First-principles data

| formula | space group | system | measured | method | remark | result |
|---|---|---|---|---|---|---|
| HfZrNbS6 (hafnium zirconium niobium sulfide) | Cm | two-dimensional (2D) nanosheet, 1L | - | PBE+D3(BJ) | - | average nearest-neighbor distance 2.506 angstrom; separation of the outermost nuclei along the surface normal 3.013 angstrom; a-axis lattice constant 3.518 angstrom; b lattice parameter 18.35 angstrom |
| WMo3Se8 | Pmm2 | neutral Mo-on-Se antisite (site 4 of 4), 24-atom cell | - | DFT-HSE06 | - | calculated widest DOS gap near the Fermi level EF 0.923 eV; calculated occupied-unoccupied gap 0.923 eV; total spin magnetic moment of the cell 2 μB; max. atomic spin moment ms 2.246 μB |
| ordered InP0.5As0.5 | C222 | silicon incorporated on the arsenic sublattice, biaxially strained by +1% in the (110) plane ({100} in cubic notation), substituted fraction 1/8 | - | MACE-MPA-0 (machine-learned potential) | - | substitution energy E_sub 1.17 eV |
| LiPt6Cd intermetallic | P4/mmm | - | - | DFT-PBEsol | - | density of states within about 0.4 eV of the Fermi energy 0.719 states/eV per atom |
| SnGe7Si4 | P3m1 | neutral silicon vacancy defect (site 3 of 4), 48-atom cell, μi = μi(pure element) | - | DFT-PBEsol | - | energy of formation 1.51 eV |
| NiAl5 intermetallic | P2/m | (001) slab, 19.4 Å thick layer | - | EAM (force field) | doubtful: the cells may differ in a second way, such as a distortion that only some of them made, so their differences needn't come from the stated change | surface energy per unit area 1.00 J/m² |
| In3NPAs | P3m1 | sulfur incorporated on the nitrogen sublattice, substitution level 1/4 | - | MACE-MPA-0 (machine-learned potential) | - | substitution energy E_sub -2.23 eV |
| chalcopyrite AgGaS2 | I-42d | (110) surface, 4.1 Å film | - | PBE0@PBE | - | IP 7.53 eV |
| In6Se5S | Cm | two-dimensional (2D) nanosheet, 1L | - | DFT (LDA) | doubtful | IP 6.08 eV |
| AuAgIn intermetallic | R3m | (11-20) slab, 6.2 Å thick layer | - | BLYP | doubtful: it includes the strain energy of another functional's geometry | surface energy per unit area -0.04 J/m² |
| AlGaNP | P3m1 | - | - | PET-OMAD-S+D3(BJ) (machine-learned potential) | - | B0 120 GPa |
| zincblende Si0.5Ge0.5 | - | (110) slab, 11.9 Å slab, dangling bonds saturated with H | - | HSE06@PBE | - | calculated Eg^dir 1.604 eV |
| HfMoAs4 (hafnium molybdenum arsenide) | Cm | - | - | DFT-r2SCAN | doubtful: it includes the strain energy of another functional's geometry | formation energy -0.52 eV/atom |
| alpha-cristobalite SiO2 | P41212 | - | SiO2 (P42/mnm): optical gap 8.75 eV (single crystal, 290 K, optical absorption threshold) | DFT (LDA) | - | calculated Eg^dir 5.524 eV |
| SrHfO3 (strontium hafnium oxide) | Pnma | (001) slab, 8.6 Å thick layer | - | SevenNet-l3i5 (machine-learned potential) | - | surface energy per unit area 1.22 J/m² |
| In5N4As | Imm2 | (100) surface, 5.5 Å film | - | AM05 | - | IP 4.75 eV |
| Li2Mg intermetallic | Cmcm | lead incorporated on the magnesium sublattice, substitution level 1/12 | - | DFT-PBE | - | density of states within about 0.4 eV of the Fermi energy 0.450 states/eV per atom |
| ordered PbTe0.25Se0.75 | R3m | - | - | DFT-PBE | - | B0 31 GPa |
| ordered In0.5Al0.5P | P3m1 | (11-20) slab, 18.0 Å thick layer | In0.5Al0.5P (alloy, F-43m): smallest direct gap 2.61 eV (film, 6e+17 carriers per cm³, p-type cladding layer in laser structure, photoreflectance) | HSE06@PBE | - | calculated band gap 1.99 eV |
| NaBiO3 (sodium bismuth oxide) | R-3c | - | - | DFT-PBEsol | - | elastic stiffness constant C33 152.3 GPa; elastic stiffness constant C44 41.50 GPa; maximum zone-centre vibrational frequency of the computational cell 635.1 cm-1; Poisson's ratio (Hill) 0.308; longitudinal sound velocity vl (polycrystalline) 4.865 km s⁻¹; vt (polycrystal) 2.563 km s⁻¹ |
| GeBi2Te4 | R3m | - | - | DFT-PBEsol | - | directional harmonic mean hole mass ⟨1/mh*⟩⁻¹ 0.296 m0 |
| Ga2AlP3 (gallium aluminum phosphide) | P3m1 | (11-20) slab, 5.7 Å thick layer | - | WC | - | IP 5.36 eV |
| TiSi (titanium silicide) | Cmmm | (100) slab, 10.9 Å thick layer | - | DFT-r2SCAN | - | density of states within about 0.2 eV of the Fermi energy 0.573 states/eV per atom |
| ordered AlP0.5As0.5 | Cm | - | - | SevenNet-0 (machine-learned potential) | - | atomic volume 22.1 Å3/atom |